[r2SCAN+rVV10] AlAs₃O₆ (No. 36): calculated Eg = 3.70 eV
[HSE06] Al₂GeTe (No. 122): calculated Eg = 1.61 eV
[r2SCAN] Sr3HoRhO6 (R-3c) (remark: 4f moments left out): magnetic moment per atom = 0.00 Bohr magnetons per atom
[r2SCAN+rVV10] Sc2MgO (P63/mmc), (20-23) surface: surface formation energy = 1.35 J/m²
[HSE06] TmCuMo₂O₈ (No. 13) (remark: 4f levels left out): calculated Eg = 1.93 eV
[r2SCAN] DyCoCd (No. 63): mean E_vac for a set of vacancies = 1.78 eV
[r2SCAN, for its lowest face] double perovskite La₂MgGeO₆: surface energy = 1.22 J/m², ionization potential of the surface = 6.32 eV
[r2SCAN] Sr3Fe2O7 (I4/mmm): degree of elongation of the equilibrium particle shape = 1, flatness of the crystal's equilibrium form = 1.593, area fraction of the dominant facet family in the Wulff shape = 44 %, ⟨γ⟩_Wulff = 0.93 J/m², energy of formation of a 5 nm nanocrystal = -2.329 eV/atom, ECS sphericity = 0.85
[the study of a defect in DD-RSH-CAM (with r2SCAN+rVV10's lattice and size correction)] In2SiS3 (P-1), interstitial O: EA − E_VBM of the defect (DD-RSH-CAM) = 0.78 eV, deepest defect level from the nearest band edge (DD-RSH-CAM) = 0.78 eV
[r2SCAN] YCuSn (P63mc), (10-12) surface (remark: on the Cu side of (10−12), C next to Y, H to Cu and Y): CH₄ dissociation barrier relative to the adsorbed molecule at the r2SCAN level = 0.92 eV, Ea(CH₄(g) dissociative adsorption, r2SCAN) = 0.677 eV, transition-state energy ETS for dissociative adsorption of CH₄ (r²SCAN) = 0.68 eV
[r2SCAN+rVV10] D03 TaW₃: cell volume per atom = 16.2 Å3/atom
[r2SCAN] CuSn₂As₃ (No. 9): magnetic moment per atom = 0.00 Bohr magnetons per atom
[r2SCAN] ordered CuGaTe₀.₅S₁.₅ (No. 5): density ρ = 4.95 g/cm³, decomposition energy (negative if stable) = 42 meV atom⁻¹, cohesion energy = 3.64 eV/atom
[r2SCAN] Hf₂Pt₉Cd (No. 123): bulk elastic modulus = 232 GPa
[r2SCAN+rVV10] SrAl2Te4 (P4/nbm): cell volume per atom = 33.0 Å3/atom
[r2SCAN] sodium tetratitanate (No. 12): calculated smallest direct gap = 3.57 eV
[r2SCAN] Y₁₅FeO₁₆(O₂)₈ (No. 8), (130)-oriented surface: surface formation energy = 1.07 J/m²
[r2SCAN+rVV10] Cu2BeSnSe4 (I-4), (110) surface (remark: may be polar): surface formation energy = 0.64 J/m²
[HSE06] Cu₂BeSiTe₄ (No. 82): calculated smallest direct gap = 1.71 eV
[r2SCAN] ScNiSi (No. 62), (101)-oriented surface: oxygen adsorption energy calculated with the r²SCAN functional = -2.01 eV, carbon adsorption energy calculated with the r²SCAN functional = 1.70 eV, carbon adsorption energy minus oxygen adsorption energy with the r2SCAN meta-GGA functional = 3.71 eV
[r2SCAN+rVV10] beta-bismuth orthotantalate, (001)-oriented surface: surface formation energy = 0.95 J/m²
[r2SCAN] ordered TiGa₁.₅Al₀.₅ (No. 65): magnetic moment per atom = 0.00 Bohr magnetons per atom
[PBEsol] CoIn2 (Fddd): cell volume per atom = 17.7 Å3/atom [measured: volume 18.46 Å³/atom (diffraction)]
[HSE06] chalcopyrite CuBS₂: calculated smallest direct gap = 2.74 eV, density ρ = 4.06 g/cm³, decomposition energy (negative if stable) = -47 meV atom⁻¹ [measured: optical gap 3.61 eV (at an unstated temperature, by diffuse reflectance, on a powder)]
[r2SCAN+rVV10] Mg2Ag5Sn (P4/mmm): ⟨γ⟩_Wulff = 1.035 J/m², flatness of the crystal's equilibrium form = 1.09, degree of elongation of the equilibrium particle shape = 1, ECS sphericity = 0.94, energy of formation of a 5 nm nanocrystal = 0.042 eV/atom
[r2SCAN+rVV10] Ba₃TiO₅ (No. 140): G-modulus = 41 GPa, modulus of elasticity = 104 GPa
[HSE06] barium orthovanadate (No. 166): cell volume per atom = 15.9 Å3/atom [measured: volume 15.70 Å³/atom (diffraction)]
[rev-vdW-DF2] LaBiOS₂ (No. 129): density ρ = 6.23 g/cm³, decomposition energy (negative if stable) = 2 meV atom⁻¹
[HSE06 with spin-orbit coupling] InSbTe₃ (No. 11): decrease in the HSE06 bandgap on including SOC = 0.00 eV
[HSE06] CdZn₂₆O₂₇ (No. 216): cell volume per atom = 12.1 Å3/atom
[r2SCAN] Zr2MnIr3 (R-3m): cell volume per atom = 16.5 Å3/atom
[r2SCAN] Ba₃Cu₄Sb₄ (No. 71): ΔHf = -0.59 eV/atom